H2CdO2 in P-3m1 (-0.5% biaxial strain in the (0001) plane) was studied in r²SCAN+D3(BJ), where its volume per atom equals 9.7 Å3/atom. As measured, unstrained H2CdO2 (Cm) has a volume of 9.85 Å³/atom (diffraction).

La2RuAlO6 in No. 123 was studied in MACE-MPA-0 (machine-learned potential), where its volume per atom equals 11.9 Å3/atom.

NiWO4 in No. 65 (spins alternating (001) planes) was studied in optB88-vdW, where its volume per atom equals 10.7 Å3/atom. As measured, NiWO4 (P2/c) has a volume of 10.65 Å³/atom (diffraction).

Within LDA, CoF2 in P42/mnm (-0.8% biaxial strain in the (001) plane) is found to have a volume per atom of 10.7 Å3/atom. Measurements on unstrained CoF2 (P42/mnm) find a volume of 11.68 Å³/atom (293 K, diffraction).